First-principles data

Q: What does r2SCAN+U give for MgZnNi4O8 (C2/m)?
A: The bulk over shear modulus is 1.85, the longitudinal sound speed is 7.08 km/s, the transverse sound speed is 3.97 km/s, the mean sound speed is 4.42 km/s, the Debye temperature is 609 K and the minimum lattice thermal conductivity is 1.8 W/(m K).

Q: What does r2SCAN+rVV10 give for C₁₆H₁₁OCl (P1, no. 1)?
A: The bulk over shear modulus is 2.61, the longitudinal sound speed is 3.52 km/s, the transverse sound speed is 1.77 km/s, the mean sound speed is 1.99 km/s, the Debye temperature is 276 K and the minimum lattice thermal conductivity is 0.86 W/(m K).

Task: estimate the r2SCAN result for ScIrSb (F-43m) (remark: metallic, and in good metals electrons carry most of the heat).
Answer: bulk over shear modulus 2.42, longitudinal sound speed 4.71 km/s, transverse sound speed 2.43 km/s, mean sound speed 2.72 km/s, Debye temperature 294 K and minimum lattice thermal conductivity 0.70 W/(m K)

Q: What does r2SCAN+rVV10 give for Sc₃Bi₂Se (C2/m, no. 12) (remark: metallic, and in good metals electrons carry most of the heat)?
A: The bulk over shear modulus is 1.68, the longitudinal sound speed is 4.24 km/s, the transverse sound speed is 2.44 km/s, the mean sound speed is 2.71 km/s, the Debye temperature is 278 K and the minimum lattice thermal conductivity is 0.60 W/(m K).

Task: estimate the r2SCAN result for Ni₃Sn₂ (R3̄m, no. 166) (remark: metallic, and in good metals electrons carry most of the heat).
Answer: bulk over shear modulus 2.24, longitudinal sound speed 4.85 km/s, transverse sound speed 2.57 km/s, mean sound speed 2.87 km/s, Debye temperature 343 K and minimum lattice thermal conductivity 0.90 W/(m K)

Q: What does r2SCAN give for YCo₂Zn₅ (Immm, no. 71) (remark: metallic, and in good metals electrons carry most of the heat)?
A: The bulk over shear modulus is 2.31, the longitudinal sound speed is 4.48 km/s, the transverse sound speed is 2.35 km/s, the mean sound speed is 2.62 km/s, the Debye temperature is 312 K and the minimum lattice thermal conductivity is 0.81 W/(m K).

Task: estimate the r2SCAN result for LaAgAuAl₂ (I4̄m2, no. 119) (remark: metallic, and in good metals electrons carry most of the heat).
Answer: bulk over shear modulus 2.59, longitudinal sound speed 4.18 km/s, transverse sound speed 2.11 km/s, mean sound speed 2.36 km/s, Debye temperature 254 K and minimum lattice thermal conductivity 0.61 W/(m K)

Task: estimate the r2SCAN result for YWN₃ (Ama2, no. 40).
Answer: bulk over shear modulus 1.98, longitudinal sound speed 5.62 km/s, transverse sound speed 3.08 km/s, mean sound speed 3.44 km/s, Debye temperature 417 K and minimum lattice thermal conductivity 1.1 W/(m K)

Task: estimate the r2SCAN result for KH₃Cl₄ (R3̄c, no. 167).
Answer: bulk over shear modulus 2.07, longitudinal sound speed 3.33 km/s, transverse sound speed 1.80 km/s, mean sound speed 2.01 km/s, Debye temperature 216 K and minimum lattice thermal conductivity 0.50 W/(m K)

Task: estimate the r2SCAN result for Sc₂IrPtAl₄ (Amm2, no. 38) (remark: metallic, and in good metals electrons carry most of the heat).
Answer: bulk over shear modulus 2.09, longitudinal sound speed 5.35 km/s, transverse sound speed 2.89 km/s, mean sound speed 3.22 km/s, Debye temperature 371 K and minimum lattice thermal conductivity 0.93 W/(m K)

Q: What does r2SCAN give for Rh₃B (Cmcm, no. 63) (remark: metallic, and in good metals electrons carry most of the heat)?
A: The bulk over shear modulus is 2.95, the longitudinal sound speed is 5.71 km/s, the transverse sound speed is 2.76 km/s, the mean sound speed is 3.10 km/s, the Debye temperature is 404 K and the minimum lattice thermal conductivity is 1.2 W/(m K).

Task: estimate the r2SCAN result for TiTaMn (I4mm) (remark: metallic, and in good metals electrons carry most of the heat).
Answer: bulk over shear modulus 2.34, longitudinal sound speed 5.30 km/s, transverse sound speed 2.77 km/s, mean sound speed 3.10 km/s, Debye temperature 375 K and minimum lattice thermal conductivity 1.0 W/(m K)

Task: estimate the r2SCAN result for V₂Se₃ (P1̄, no. 2).
Answer: bulk over shear modulus 1.65, longitudinal sound speed 4.63 km/s, transverse sound speed 2.68 km/s, mean sound speed 2.98 km/s, Debye temperature 325 K and minimum lattice thermal conductivity 0.75 W/(m K)

Task: estimate the r2SCAN result for La₂Ni₃AgGa₄ (P4̄m2, no. 115) (remark: metallic, and in good metals electrons carry most of the heat).
Answer: bulk over shear modulus 4.71, longitudinal sound speed 4.12 km/s, transverse sound speed 1.68 km/s, mean sound speed 1.90 km/s, Debye temperature 215 K and minimum lattice thermal conductivity 0.60 W/(m K)

Task: estimate the r2SCAN result for Sc₂In₂S (R3̄m, no. 166) (remark: metallic, and in good metals electrons carry most of the heat).
Answer: bulk over shear modulus 2.47, longitudinal sound speed 4.49 km/s, transverse sound speed 2.30 km/s, mean sound speed 2.58 km/s, Debye temperature 272 K and minimum lattice thermal conductivity 0.63 W/(m K)

Task: estimate the r2SCAN result for Mg2In3VS8 (R-3m).
Answer: bulk over shear modulus 2.66, longitudinal sound speed 5.43 km/s, transverse sound speed 2.72 km/s, mean sound speed 3.05 km/s, Debye temperature 325 K and minimum lattice thermal conductivity 0.78 W/(m K)

Q: What does r2SCAN give for Ba₄TiRu₃O₁₂ (R3̄m, no. 166)?
A: The bulk over shear modulus is 2.30, the longitudinal sound speed is 5.60 km/s, the transverse sound speed is 2.94 km/s, the mean sound speed is 3.28 km/s, the Debye temperature is 411 K and the minimum lattice thermal conductivity is 1.1 W/(m K).

Q: What does r2SCAN+U give for V₅O₁₂ (P1, no. 1)?
A: The bulk over shear modulus is 1.69, the longitudinal sound speed is 6.27 km/s, the transverse sound speed is 3.61 km/s, the mean sound speed is 4.01 km/s, the Debye temperature is 537 K and the minimum lattice thermal conductivity is 1.5 W/(m K).

Task: estimate the r2SCAN result for V₂Rh₉Zn (P4/mmm, no. 123) (remark: metallic, and in good metals electrons carry most of the heat).
Answer: bulk over shear modulus 1.93, longitudinal sound speed 6.22 km/s, transverse sound speed 3.44 km/s, mean sound speed 3.84 km/s, Debye temperature 480 K and minimum lattice thermal conductivity 1.3 W/(m K)

Q: What does r2SCAN+U give for CaBiMn2O6 (Pmn21) (remark: metallic, and in good metals electrons carry most of the heat)?
A: The bulk over shear modulus is 2.72, the longitudinal sound speed is 6.20 km/s, the transverse sound speed is 3.08 km/s, the mean sound speed is 3.46 km/s, the Debye temperature is 460 K and the minimum lattice thermal conductivity is 1.4 W/(m K).

Q: What does r2SCAN give for GdMn₄Al₈ (I4/mmm, no. 139) (remark: metallic, and in good metals electrons carry most of the heat)?
A: The bulk over shear modulus is 1.24, the longitudinal sound speed is 6.48 km/s, the transverse sound speed is 4.04 km/s, the mean sound speed is 4.45 km/s, the Debye temperature is 529 K and the minimum lattice thermal conductivity is 1.3 W/(m K).

Task: estimate the r2SCAN result for BaAu4In6 (P-6m2) (remark: metallic, and in good metals electrons carry most of the heat).
Answer: bulk over shear modulus 3.04, longitudinal sound speed 3.10 km/s, transverse sound speed 1.48 km/s, mean sound speed 1.67 km/s, Debye temperature 173 K and minimum lattice thermal conductivity 0.41 W/(m K)

Q: What does r2SCAN+rVV10 give for Rb4KTl3Cl8 (R-3m)?
A: The bulk over shear modulus is 2.57, the longitudinal sound speed is 2.84 km/s, the transverse sound speed is 1.44 km/s, the mean sound speed is 1.61 km/s, the Debye temperature is 149 K and the minimum lattice thermal conductivity is 0.31 W/(m K).

Q: What does r2SCAN give for Ti4Fe3Ru (P4/mmm) (remark: metallic, and in good metals electrons carry most of the heat)?
A: The bulk over shear modulus is 1.83, the longitudinal sound speed is 7.09 km/s, the transverse sound speed is 3.99 km/s, the mean sound speed is 4.44 km/s, the Debye temperature is 560 K and the minimum lattice thermal conductivity is 1.5 W/(m K).

Q: What does r2SCAN+rVV10 give for ordered Sn₀.₂₅Ge₀.₇₅Te (R3m, no. 160)?
A: The bulk over shear modulus is 1.43, the longitudinal sound speed is 3.30 km/s, the transverse sound speed is 1.99 km/s, the mean sound speed is 2.20 km/s, the Debye temperature is 214 K and the minimum lattice thermal conductivity is 0.43 W/(m K).
As measured, Sn0.25Ge0.75Te (alloy, R3m) has a longitudinal speed of sound of 3 km/s (resonant ultrasound spectroscopy) and a transverse speed of sound of 1.6 km/s (resonant ultrasound spectroscopy).

Q: What does r2SCAN give for Ca₂RhIrN₂ (Pmmm, no. 47) (remark: metallic, and in good metals electrons carry most of the heat)?
A: The bulk over shear modulus is 2.01, the longitudinal sound speed is 5.15 km/s, the transverse sound speed is 2.82 km/s, the mean sound speed is 3.14 km/s, the Debye temperature is 369 K and the minimum lattice thermal conductivity is 0.93 W/(m K).

Task: estimate the r2SCAN result for Ba₂WO₃F₄ (Cc, no. 9).
Answer: bulk over shear modulus 2.17, longitudinal sound speed 4.15 km/s, transverse sound speed 2.21 km/s, mean sound speed 2.47 km/s, Debye temperature 294 K and minimum lattice thermal conductivity 0.76 W/(m K)

Q: What does r2SCAN give for Sr2Ca2P2O (I4/mmm)?
A: The bulk over shear modulus is 1.35, the longitudinal sound speed is 6.02 km/s, the transverse sound speed is 3.68 km/s, the mean sound speed is 4.06 km/s, the Debye temperature is 422 K and the minimum lattice thermal conductivity is 0.91 W/(m K).

Task: estimate the r2SCAN result for FeNiAs (Pm, no. 6) (remark: metallic, and in good metals electrons carry most of the heat).
Answer: bulk over shear modulus 2.67, longitudinal sound speed 5.07 km/s, transverse sound speed 2.54 km/s, mean sound speed 2.84 km/s, Debye temperature 361 K and minimum lattice thermal conductivity 1.0 W/(m K)

Q: What does r2SCAN+U give for CaMn₂(P₂O₇)₂ (P1, no. 1)?
A: The bulk over shear modulus is 2.00, the longitudinal sound speed is 5.46 km/s, the transverse sound speed is 2.99 km/s, the mean sound speed is 3.33 km/s, the Debye temperature is 409 K and the minimum lattice thermal conductivity is 1.1 W/(m K).

Task: estimate the r2SCAN result for CaRh₂Zn₄ (P4₂/mnm, no. 136) (remark: metallic, and in good metals electrons carry most of the heat).
Answer: bulk over shear modulus 4.25, longitudinal sound speed 4.28 km/s, transverse sound speed 1.81 km/s, mean sound speed 2.05 km/s, Debye temperature 240 K and minimum lattice thermal conductivity 0.68 W/(m K)

Task: estimate the r2SCAN result for ordered Mg₀.₇₅Zn₀.₂₅O (Pm3̄m, no. 221).
Answer: bulk over shear modulus 1.46, longitudinal sound speed 8.62 km/s, transverse sound speed 5.16 km/s, mean sound speed 5.71 km/s, Debye temperature 805 K and minimum lattice thermal conductivity 2.4 W/(m K)